DFT results

Measurements on ZnO (P63mc) find a thermal conductivity of 0.6 W/(cm K). Boltzmann equation in the hybrid HSE06 gives B3 ZnO (temperature: 300) a HSE06 lattice thermal conductivity κ_lat at 300 K, averaged over x, y and z of 59.6 W/(m K), a HSE06-BTE phonon thermal conductivity at 300 K, minimised over all directions of 59.62 W/(m K), a max-to-min anisotropy ratio of the phonon thermal conductivity at 300 K from HSE06 BTE calculations of 1.00, an avg. phonon linewidth/frequency (300 K, BTE, HSE06) of 0.82 % and an off-diagonal share of the lattice thermal conductivity at 300 K in an HSE06 BTE calculation of 0.66 %.
r2SCAN gives BaMgSn₂O₆ in C2/m, monoclinic a heat of formation of -2.33 eV per atom.
r2SCANh predicts that CsRb₂Hf₃Ge₃TaO₁₆ in Cm, monoclinic (remark: without LO-TO splitting) has a highest optical phonon frequency at Γ of 895 cm⁻¹.
phonons at Γ and the response to a field (r2SCAN+rVV10) predicts that As₂Te₂Se in R-3m, rhombohedral (temperature: 600, bands: hse06, carriers: electrons, doping: 19) has an εs (AMSET input) of 218.8 and an effective POP energy of 22 meV.
r2SCAN predicts that half-Heusler LiCaP in F-43m, cubic has a heat of formation of -1.11 eV per atom.
r2SCAN+rVV10 predicts that the (11-20) surface of GaAlSi2As2 in P63mc has an ionization energy of 5.26 eV.
Boltzmann equation in r2SCAN, with Si's mass set to 72.6 predicts that Be2SiO4 in I-42d (temperature: 300, mass of: Si, mass: 72.6) has a directionally averaged κL at 300 K from the r2SCAN phonon BTE with one element's mass altered of 66.20 W/(m K), a maximum directional κL at 300 K from the r2SCAN phonon Boltzmann transport equation with one element's mass modified of 67.72 W/(m K), a lowest directional κL at 300 K (r2SCAN, phonon BTE, mass of one element altered) of 65.44 W/(m K), a κ_lat anisotropy ratio (max/min) at 300 K from the r2SCAN phonon BTE with mass substitution on a single element of 1.03, an orientationally averaged lattice thermal conductivity κl at 300 K with monoisotopic elements and mass substitution on one species (Peierls–Boltzmann equation, r2SCAN) of 68.45 W/(m K) and a mean phonon Γ/ω at 300 K (r2SCAN BTE, atomic mass of one species altered) of 0.34 %.
r2SCAN predicts that CdO2 in Pbca has a magnetic moment per atom of 0.00 μB/atom.
r2SCAN+rVV10 predicts that CsYCd₂Te₄ in C2/m, monoclinic has a shear elastic modulus of 13 GPa and a Young's modulus of elasticity of 31 GPa.
r2SCAN+rVV10 gives the (110) face of ZnCl₂ in Ibam, orthorhombic an ionization energy of 8.04 eV.
r2SCAN+U predicts that Ag₂Ni₂Mn₃FePd₂(PO₄)₆ in C2, monoclinic has a heat of formation of -1.98 eV per atom.
r2SCAN+rVV10 predicts that Cd3In in Pm-3m has an ωp,a of 9.67 eV, an unscreened plasma frequency along b of 9.67 eV, a plasma frequency ωp along c of 9.67 eV and a maximum plasma frequency over all directions of 9.67 eV.
r2SCAN gives the (010) face of TbRe₄Ge₂ in Cmmm, orthorhombic a work function Φ of 3.19 eV.
When GeS (Pnma) is measured, the volume is 20.48 Å³/atom (diffraction). r2SCAN+rVV10 predicts that GeS in C2/m, monoclinic has a mean atomic volume of 24.5 Å³ per atom.
r2SCAN predicts that MgCoB₄ in Pbam, orthorhombic has a heat of formation of -0.25 eV per atom.
r2SCAN predicts that ScGa in Cmcm, orthorhombic has a heat of formation of -0.68 eV per atom.
strained cells' levels (r2SCAN, without spin-orbit coupling) gives TlNbSe₃ in P2₁/c, monoclinic (temperature: 600, bands: hse06, carriers: electrons, doping: 19) a deformation potential constant E1 for electrons of 1.6 eV.
r2SCAN+D4 predicts that Si₈Sb₆As₈Te₉ in P312, trigonal has a magnetic moment per atom of 0.00 μB/atom.
r2SCAN+D4 gives pilsenite (Bi₄Te₃) in R-3m, rhombohedral a heat of formation of 0.00 eV per atom.
r2SCAN gives the (191) face of Li₄Ag₃Se in Cmcm, orthorhombic a work function Φ of 3.55 eV.
As measured, SiC (6H, P63mc) has a band gap of 2.86 eV (298 K, indirect). HSE06 gives SiC in Cmc21 a calculated energy gap of 3.14 eV.
Measurements on Be2GeO4 (R-3) find a density of 3.868 g/cm³. r2SCAN predicts that Be₂GeO₄ in Pnma, orthorhombic has a ρ_calc of 3.95 g/cm3, a decomposition energy (negative if stable) of 82 meV/atom and a cohesive energy per atom of 5.67 eV per atom.
r2SCAN, averaged at 300 K, over all directions gives Na2BaAgCd2P3 in C2221 a mean hole effective mass mh* of 0.28 m0.
r2SCAN predicts that RuZnSn in Fdd2, orthorhombic has a heat of formation of -0.11 eV per atom.
Experimentally, MnIrSb (F-43m) has a saturation moment per atom of 1.27 μB (C1_b half-Heusler). r2SCAN predicts that half-Heusler MnIrSb in F-43m (remark: the magnetic order is undecided) has a largest atomic magnetic moment of 3.80 μB, a magnetic polarization J of 0.70 T, a magnitude of the spin polarization at the Fermi level of 17 % and an energetic preference for ferromagnetism over the lowest-lying alternative ordering of 1 meV per magnetic atom.
r2SCAN predicts that the (001) face of AgZnAuSiTe₄ in I-4, tetragonal (remark: may be polar) has a surface energy per unit area of 0.33 J/m2.
r2SCAN predicts that the (10-1) face of Ca₃AgSn₃ in C2/m, monoclinic has a work function Φ of 3.28 eV.
r2SCAN gives Mg₂PbN in R-3m, rhombohedral a K0 of 69 GPa.
r2SCAN+rVV10 predicts that Sn₃As₄ in P-43m, cubic has a shear elastic modulus of 26 GPa and a Young's modulus of elasticity of 66 GPa.
r2SCAN+U+rVV10 predicts that V₂IClF₄ in Pmma, orthorhombic has a ρ_calc of 3.72 g/cm3 and a D(EF) of 0.093 per eV per atom.
r2SCAN+rVV10 gives (SF3)(BF4) in Cmc21 a K0 of 12 GPa.
r2SCAN gives the (111) face of WMo₂Tc in Fm-3m, cubic a surface energy per unit area of 3.11 J/m2.